Calculated properties

YPd<sub>2</sub>AlGa<sub>2</sub> (P-3m1, trigonal) / r2SCAN+SOC / mean atomic volume 17.7 Å³/atom
Be<sub>2</sub>Cd<sub>2</sub>SeTe<sub>3</sub> (Amm2, orthorhombic) / r²SCAN / mean atomic volume 27.0 Å³/atom
BaP (C2/m, monoclinic) / vdW-DF2 / mean atomic volume 33.6 Å³/atom
CoNi (Pm-3m, cubic) / EAM (force field) / mean atomic volume 11.1 Å³/atom
HfSn<sub>3</sub>Zr<sub>4</sub>N<sub>2</sub> (Fmmm, orthorhombic) / MACE-MPA-0 (machine-learned potential) / mean atomic volume 20.0 Å³/atom
CaMg<sub>2</sub>ZnBi<sub>2</sub>N<sub>6</sub> (P1, triclinic) / PET-OMAD-S (machine-learned potential) / mean atomic volume 15.1 Å³/atom
Y<sub>2</sub>Rh<sub>2</sub>In (Immm, orthorhombic) / HISS / mean atomic volume 21.1 Å³/atom
NaAlSe<sub>2</sub> (C2, monoclinic) / r²SCAN / mean atomic volume 36.9 Å³/atom; vs experiment: NaAlSe2 (C2/c): volume 24.88 Å³/atom (diffraction)
CaMgSe2 (P-4m2) / PET-OMAD-S (machine-learned potential) / mean atomic volume 30.1 Å³/atom
LaH<sub>2</sub>I (R-3m, rhombohedral) / rVV10 / mean atomic volume 21.0 Å³/atom
ilmenite-type NaMnCl<sub>3</sub> / PBEsol / mean atomic volume 22.7 Å³/atom; vs experiment: volume 23.36 Å³/atom (diffraction)
TiZrW2Si2 (I4mm) / MACE-MPA-0 (machine-learned potential) / mean atomic volume 16.6 Å³/atom
CaFeOS (P21), -2.4% biaxial strain in the (100) plane / HISS / mean atomic volume 17.3 Å³/atom; vs experiment: unstrained CaFeOS (P63mc): volume 17.29 Å³/atom (293 K, diffraction)
Sn<sub>2</sub>PbO<sub>6</sub> (Cm, monoclinic) / N12 / mean atomic volume 13.4 Å³/atom
BaCuSn (P4/nmm, tetragonal) / PBEsol / mean atomic volume 27.6 Å³/atom
NdPdGa<sub>6</sub> (P4/mmm, tetragonal) / SevenNet-l3i5 (machine-learned potential) / mean atomic volume 19.3 Å³/atom
CuZr2 (C2/m), at 5 GPa / r²SCAN / mean atomic volume 18.7 Å³/atom; vs experiment: CuZr2 (I4/mmm) at ambient pressure: volume 19.33 Å³/atom (diffraction)
Mg3Te2S (Cc), at 1.5 GPa / r²SCAN / mean atomic volume 28.6 Å³/atom
HfZr<sub>2</sub>Pd (P4/mmm, tetragonal) / r2SCAN+D3(BJ) / mean atomic volume 20.1 Å³/atom
HfZr2CN2 (Immm) / PET-OMat-S (machine-learned potential) / mean atomic volume 12.3 Å³/atom
cubic perovskite BaRuO<sub>3</sub> / LDA / mean atomic volume 12.2 Å³/atom; vs experiment: BaRuO3 (R-3m): volume 13.78 Å³/atom (diffraction)
Ca3GeO (Imma), +0.75% biaxial strain in the (001) plane / PBEsol / mean atomic volume 20.6 Å³/atom; vs experiment: unstrained Ca3GeO (Pm-3m): volume 21.14 Å³/atom (diffraction)
LaSi<sub>2</sub> (P6<sub>3</sub>mc, hexagonal) / optB88-vdW / mean atomic volume 23.3 Å³/atom
Ti<sub>8</sub>Mo<sub>2</sub>CuNi (I4/mmm, tetragonal) / PET-OMat-S (machine-learned potential) / mean atomic volume 15.6 Å³/atom
TiPd<sub>2</sub>O<sub>6</sub> (P-31m, trigonal) / vdW-DF-cx / mean atomic volume 10.4 Å³/atom
BaCaCu<sub>4</sub>Si<sub>4</sub> (Cmmm, orthorhombic) / PBEsol / mean atomic volume 17.0 Å³/atom
Ca<sub>3</sub>Lu<sub>4</sub>O<sub>9</sub> (R32, rhombohedral) / r2SCAN+D3(BJ)-ATM / mean atomic volume 14.3 Å³/atom
Cu3TaS2Te2 (Cmm2), -1.5% uniaxial strain along [010] / r²SCAN / mean atomic volume 23.3 Å³/atom
RbLi₂TeF (P4/mmm) / HSE06 / mean atomic volume 23.6 Å³/atom
Li3As (Pm-3n) / vdW-DF3-opt1 / mean atomic volume 14.3 Å³/atom; vs experiment: Li3As (P63/mmc): volume 16.27 Å³/atom (diffraction)
K2VI3F (Immm) / HSEsol / mean atomic volume 31.0 Å³/atom
Cr2Ni (Fmmm) / r²SCAN / mean atomic volume 11.0 Å³/atom